Task: estimate the HSEsol result for the (112̄0) face of trigonal Bi₂Na₃K₃ in P3m1, no. 156 (slab thickness = 14.1 Å).
Answer: electron affinity (EA) 2.54 eV

Q: What does LDA give for a neutral As-site vacancy (site 5 of 8) in monoclinic Ga₃In₅As₈ in Pm, no. 6 (pure-element reservoirs, 32-atom supercell) (remark: doubtful: it includes the strain energy of another functional's geometry)?
A: The formation energy E_f is 2.66 eV.

Q: What does PBEsol give for the (100) face of orthorhombic Ti₂HfN in Cmmm, no. 65 (slab thickness = 4.6 Å)?
A: The computed Eg is 0.00 eV.

Task: estimate the PBEsol result for a neutral vanadium-site vacancy (site 4 of 8) in monoclinic CoIrV₂Si₂ in Pm, no. 6 (supercell of 48 atoms).
Answer: computed max. energy gap near EF 0.230 eV and computed energy gap between occupied and unoccupied states 0.000 eV

Q: What does r2SCAN give for triclinic V₄O₂H₇F in P1, no. 1 (remark: doubtful: the cell and its end members may not have kept one structure)?
A: The enthalpy of mixing ΔH_mix from the C2/c end members V₂OF₄ and V₂OH₄ is 46.68 meV atom⁻¹.

Q: What does PBEsol give for the (001) face of monoclinic GaZn₈Ag₂ in C2/m, no. 12 (slab thickness = 19.0 Å)?
A: The γ_surf is 1.05 J/m².

Task: estimate the vdW-DF3-opt1 result for MgSc3In in Cmcm.
Answer: density of electronic states g(E) within roughly 0.2 eV on either side of the Fermi level 1.264 states/eV per atom

Task: estimate the r2SCAN result for the (001) face of orthorhombic NiTiP in Pnma, no. 62 (slab thickness = 6.9 Å).
Answer: magnetic moment 0.24 μ_B/atom

Q: What does r2SCAN give for Al replacing Co in FeSi-type CoSi (Al doping level: 6.25%)?
A: The unit cell dimension a is 4.414 Å, the average of the 13 shortest interatomic distances from the doping site is 2.562 Å and the change in average atomic volume is 2.122 %.

Task: estimate the PBEsol result for Cs3Ag3As2 in R-3m.
Answer: conduction-band effective mass 0.40 m_e

Task: estimate the r2SCAN result for Al substituting for Mg in Ba4Mg3 in Cmmm (1 in 12).
Answer: unit cell dimension a 6.788 Å, lattice constant b 11.96 Å, c-axis length 7.413 Å, average of the 12 shortest interatomic distances from the doping site 3.703 Å and change in average atomic volume -1.735 %

Q: What does HSE06 give for hexagonal RhIrMg₄Ge₂ in P6̄m2, no. 187?
A: The density of electronic states g(E) within roughly 0.2 eV on either side of the Fermi level is 0.243 states/eV per atom.

Task: estimate the r2SCAN result for orthorhombic MoRe₂Ti₅ in Pmm2, no. 25.
Answer: formation energy -0.21 eV per atom

Q: What does r2SCAN+D3(BJ) give for Sb replacing Ta (site 2 of 2) in triclinic W₃Ta₂S₈Se₂ in P1, no. 1 (1 out of 4)?
A: The unit cell dimension a is 3.298 Å, the lattice constant b is 6.495 Å, the c-axis length is 14.45 Å, the average of the 6 shortest interatomic distances from the doping site is 2.613 Å and the change in average atomic volume is 2.701 %.

As measured, LaSb2 (Cmce) has a formation enthalpy of -276 kJ/mol, or -0.954 eV/atom (300 K, direct-reaction isoperibol calorimetry).
Q: What does MACE-MPA-0 (machine-learned potential) give for LaSb2 in P21/c?
A: The formation energy is -0.89 eV per atom.

Task: estimate the MS-PBEl result for a neutral Ga-site vacancy (site 3 of 3) in monoclinic Ga₃In₃As₄Sb₂ in Pm, no. 6 (pure-element reservoirs, 24-atom supercell) (remark: doubtful: it includes the strain energy of another functional's geometry).
Answer: formation energy E_f 1.79 eV

Q: What does r2SCAN+D3(BJ) give for a nanosheet of trigonal Pt₂SnSe₆ in P3̄1m, no. 162 (2-layer stack) (remark: doubtful)?
A: The directional harmonic mean hole mass ⟨1/mh*⟩⁻¹ is 1.044 m_e.

Q: What does r2SCAN+SOC give for V13Pd3 in Amm2?
A: The density of electronic states g(E) within roughly 0.4 eV on either side of the Fermi level is 0.987 states/eV per atom.

Q: What does optPBE-vdW give for orthorhombic Al₂GaIn₄P₇ in Imm2, no. 44?
A: The computed max. energy gap near EF is 1.169 eV and the computed energy gap between occupied and unoccupied states is 1.169 eV.

Task: estimate the HSE06 result for Cl replacing O (site 1 of 2) in tavorite-type FeSO₄F in C2/c, no. 15 (1 out of 16) (remark: not the ground state).
Answer: computed max. energy gap near EF 2.610 eV, computed energy gap between occupied and unoccupied states 0.270 eV, total magnetization of the cell 19 Bohr magnetons and maximum atom-resolved spin moment 4.217 Bohr magnetons

Q: What does r2SCAN give for W replacing Mg in wurtzite MgTe in P6₃mc, no. 186 (1 out of 36)?
A: The unit cell dimension a is 4.569 Å, the c-axis length is 7.473 Å, the average of the 4 shortest interatomic distances from the doping site is 2.765 Å and the change in average atomic volume is -0.119 %.

Task: estimate the vdW-DF3-opt1 result for the (101) face of tetragonal SnWV in I4/mmm, no. 139 (slab thickness = 12.5 Å).
Answer: density of electronic states g(E) within roughly 0.2 eV on either side of the Fermi level 0.987 states/eV per atom

Q: What does r2SCAN+rVV10 give for In replacing Sn in rhombohedral SnZnIrSr in R3m, no. 160 (1 out of 8)?
A: The substitutional energy is 0.37 eV.

Task: estimate the HSE06 result for a neutral Te vacancy in SrTe2 in I4/mcm (48-atom cell, Te-rich) (remark: doubtful: it includes the strain energy of another functional's geometry).
Answer: formation energy E_f 1.05 eV